rhombohedral Al<sub>4</sub>Ir<sub>3</sub> [R-3m]
functional: r²SCAN+rVV10+SOC
calculated energy gap: 0.00 eV

tetragonal Ga<sub>3</sub>NbTi<sub>4</sub> [I4/mmm], (100) surface, 8.7 Å slab
functional: HSE06
calculated energy gap: 0.00 eV

Ti3W3Al2 [R32], (10-10) surface, 8.2 Å film
functional: HSEsol
calculated energy gap: 0.00 eV

tetragonal Ti<sub>2</sub>Sc<sub>2</sub>Ge<sub>2</sub>N [I4/mmm], (100) surface, 4.0 Å slab
functional: HSE06
calculated energy gap: 0.00 eV

Hf2TaS3Te3 [Cm], sheet, 2 layers
functional: r²SCAN+rVV10
calculated energy gap: 0.00 eV

orthorhombic InBiSe<sub>3</sub> [Pnma], (100) surface, 9.8 Å slab
functional: HSE06
calculated energy gap: 1.43 eV
experiment: InBiSe3 (alloy, R-3m): band gap = 0.85 eV (film, optical)

rhombohedral AlCu<sub>2</sub>Co [R3m], (11-20) surface, 7.8 Å slab
functional: HSE06
calculated energy gap: 0.00 eV

tetragonal W<sub>2</sub>Ti [I4/mmm], (100) surface, 11.0 Å slab
functional: HSE12s
calculated energy gap: 0.00 eV